ZnHgS2 (P3m1, #156) by PET-MAD-S 1.6 (machine-learned potential) -> elastic constant C44 17.05 GPa, VRH Poisson's ratio 0.355, polycrystalline longitudinal sound velocity 3.846 km/s, transverse elastic wave velocity in the polycrystal 1.825 km/s, Debye temperature (elastic) 216.0 K
Mo2Ti2CN (I-4m2, #119) by PET-OMAD-S (machine-learned potential) -> elastic constant C44 88.03 GPa
MoSnS4 (P-6m2, #187) by PET-OMat-S+D3(BJ) (machine-learned potential) -> elastic constant C44 4.33 GPa, VRH Poisson's ratio 0.310
Ga2CO (P3m1, #156) by MACE-MPA-0 (machine-learned potential) -> elastic constant C44 40.88 GPa
Al4GaP5 (I-4, #82) by GFN1-xTB (tight binding) -> elastic constant C44 46.09 GPa, highest Gamma-point phonon wavenumber of the calculated cell 386.1 cm^-1, VRH Poisson's ratio 0.262, Vickers hardness (empirical model) 5.467 GPa, polycrystalline longitudinal sound velocity 6.631 km/s, transverse elastic wave velocity in the polycrystal 3.764 km/s
KRbSn2O3 (R-3m) by MACE-MPA-0+D3(BJ) (machine-learned potential) -> elastic constant C44 11.62 GPa, highest Gamma-point phonon wavenumber of the calculated cell 610.1 cm^-1, VRH Poisson's ratio 0.208, polycrystalline longitudinal sound velocity 3.419 km/s, transverse elastic wave velocity in the polycrystal 2.075 km/s, Debye temperature (elastic) 239.8 K
NiK2O2 (I4/mmm, #139) by DFT (PBE) -> elastic constant C44 11.60 GPa, maximum site-projected spin moment 1.186 μB, VRH Poisson's ratio 0.276, polycrystalline longitudinal sound velocity 4.165 km/s, transverse elastic wave velocity in the polycrystal 2.318 km/s, Debye temperature (elastic) 280.1 K
Ni9Fe2Mn (P4/mmm, #123) by MEAM (force field) -> elastic constant C44 103.9 GPa, VRH Poisson's ratio 0.296
HfZrN2 (P4/mmm) by PET-OMAD-S (machine-learned potential) -> elastic constant C44 106.2 GPa
SnGe2Se2Te (P3m1, #156) by PET-OMAD-S (machine-learned potential) -> elastic constant C44 29.58 GPa, VRH Poisson's ratio 0.282, polycrystalline longitudinal sound velocity 3.347 km/s, transverse elastic wave velocity in the polycrystal 1.845 km/s, Debye temperature (elastic) 210.1 K
Al3Ga2As4Sb (R3m, #160) by DFT (PBE) -> elastic constant C44 32.82 GPa
3R-molybdenum disulphide (R3m, #160) by PBE+D3(BJ) -> elastic constant C44 23.40 GPa; vs measured: C44 = 16.9 GPa (3-layer polytype, Raman interlayer shear modes)
In2AsP (P3m1, #156) by r2SCAN+rVV10 -> elastic constant C44 25.07 GPa, VRH Poisson's ratio 0.297, polycrystalline longitudinal sound velocity 4.508 km/s, transverse elastic wave velocity in the polycrystal 2.424 km/s, Debye temperature (elastic) 269.3 K
Cd5S2Se2Te (I-4m2, #119) by SevenNet-0 (machine-learned potential) -> elastic constant C44 16.85 GPa, VRH Poisson's ratio 0.368, polycrystalline longitudinal sound velocity 3.429 km/s, transverse elastic wave velocity in the polycrystal 1.565 km/s, Debye temperature (elastic) 169.8 K
W2CaBaO8 (I-4, #82) by PET-OMat-S (machine-learned potential) -> elastic constant C44 20.85 GPa, VRH Poisson's ratio 0.327, polycrystalline longitudinal sound velocity 3.964 km/s, transverse elastic wave velocity in the polycrystal 2.010 km/s, Debye temperature (elastic) 268.0 K
PbZnPF (P4/nmm) by SevenNet-l3i5 (machine-learned potential) -> elastic constant C44 5.12 GPa, VRH Poisson's ratio 0.409
Ga2InScO6 (R3, #146) by DFT (PBE) -> elastic constant C44 60.68 GPa, highest Gamma-point phonon wavenumber of the calculated cell 610.7 cm^-1, mixing energy relative to ScIn3O6 and ScGa3O6 in the R3 structure 10.21 meV/atom, VRH Poisson's ratio 0.314, polycrystalline longitudinal sound velocity 6.614 km/s, transverse elastic wave velocity in the polycrystal 3.444 km/s
NiPd (P-6m2, #187) by EAM (force field) -> elastic constant C44 34.74 GPa, VRH Poisson's ratio 0.363, polycrystalline longitudinal sound velocity 4.541 km/s, transverse elastic wave velocity in the polycrystal 2.103 km/s, Debye temperature (elastic) 297.9 K
W5Ge2Si8 (I4mm, #107) by PET-MAD-S 1.6 (machine-learned potential) -> elastic constant C44 175.8 GPa, VRH Poisson's ratio 0.163
AlCuCoTi (P4mm, #99) by SevenNet-0 (machine-learned potential) -> elastic constant C44 71.05 GPa, VRH Poisson's ratio 0.379
Zn5SSe2Te2 (R3m, #160) by Stillinger-Weber (force field) -> elastic constant C44 28.39 GPa
WMoSi4 (P4/nmm, #129) by PET-MAD-S 1.6 (machine-learned potential) -> elastic constant C44 188.2 GPa